[AM05] rock-salt sodium fluoride [Fm-3m]: C33 = 88.8 GPa, C44 = 27.4 GPa, C66 = 27.4 GPa; vs expt.: C44 = 28 GPa (single crystal, 298 K, adiabatic)
[PBE0] hexagonal La2O3 [P-3m1]: calculated bandgap = 6.0 eV; vs expt.: band gap = 6.0 eV (approximate)
[r2SCANh] alpha-chromium: a-axis length = 3.023 Å; vs expt.: a = 2.88 Å (bcc, 298 K)
[vdW-DF2] PrPt2 [Fd-3m]: a-axis length = 8.086 Å; vs expt.: a = 7.709 Å
[r2SCAN0] cubic perovskite lithium barium fluoride: calculated Eg^dir = 10.00 eV; vs expt.: optical gap = 10.08 eV (single crystal, VUV absorption edge)
[HSE06, corrected for spin-orbit coupling] KIn(TeO3)2 [Pnma]: calculated Eg^dir = 4.27 eV
[PBE+U] potassium dimolybdate [P-1]: a-axis length = 7.093 Å, lattice parameter b = 7.396 Å, cell parameter along the c axis = 7.742 Å, unit cell angle ∠(b, c) = 81.35 degrees, interaxial angle β = 69.40 degrees, interaxial angle gamma = 85.96 degrees
[BEEF-vdW] LaCoGe3 [I4mm]: spin contribution to the Co magnetic moment = 0.00 μ_B
[AM05] hexagonal tungsten carbide [P-6m2]: C33 = 1000 GPa, C44 = 327 GPa, C66 = 247 GPa; vs expt.: C33 = 972 GPa (single crystal, ultrasonic pulse-echo), C44 = 328 GPa (single crystal)
[HSE06 hybrid DFT] Ba3Er2P4S16 [Pbcn]: a-axis length = 19.307 Å, lattice parameter b = 10.367 Å, cell parameter along the c axis = 12.683 Å; vs expt.: a = 19.078, b = 10.241, c = 12.568 Å (293 K, diffraction, on the paper's own axes)
[revPBE+D3] cubic STO [Pm-3m]: heat of formation = -3.1 eV/atom; vs expt.: formation enthalpy = -400.9 kcal/mol (298 K)
[vdW-DF-cx] permingeatite (Cu3SbSe4): atomic volume = 23 Å³ per atom; vs expt.: volume = 22.59 Å³/atom (diffraction)
[DFT (PBE)] cubic aluminum arsenide: νTO(Γ) = 346 cm-1; vs expt.: zone-centre TO phonon = 361 cm⁻¹
[BLYP] bis-boronic acid [P2_1/c] (remark: it relaxed far from the starting structure): calculated Eg^dir = 5.09 eV
[r2SCAN+D3] CeNiC2 [Amm2]: G (polycrystalline average) = 88.2 GPa, isotropic modulus of elasticity E = 220 GPa, isotropic transverse contraction ratio = 0.247, C11 = 198 GPa, C12 = 69.5 GPa, C13 = 81.7 GPa
[BLYP] 1T-ZrS2 [P-3m1] (remark: it relaxed far from the starting structure; the highest of several in any direction): zone-centre longitudinal optic mode frequency = 318 cm-1